| compound | symmetry | observed | functional | volume [Å³/atom] |
|---|---|---|---|---|
| TlBaVO4 | Pnma | volume = 17.25 Å³/atom (diffraction) | r²SCAN | 17.4 |
| LaPS | Pnma | - | r²SCAN | 23.4 |
| antimony tritelluride | Pnma | Sb2Te3 (R-3m): volume = 31.97 Å³/atom (302 K, diffraction) | r²SCAN+rVV10 | 33.7 |
| Hf<sub>2</sub>Ti<sub>3</sub>C<sub>4</sub> | C2/m | - | r²SCAN | 12.4 |
| ErZrMn4Si4 | P4/mmm | - | r²SCAN | 14.9 |
| Ruddlesden-Popper Sr<sub>3</sub>Cr<sub>2</sub>O<sub>7</sub> | - | - | r²SCAN | 12.1 |
| InSiS<sub>3</sub> | P-31m | - | HSE06+D3 | 20.8 |
| CsRe3O6F10 | P-1 | - | r²SCAN | 16.8 |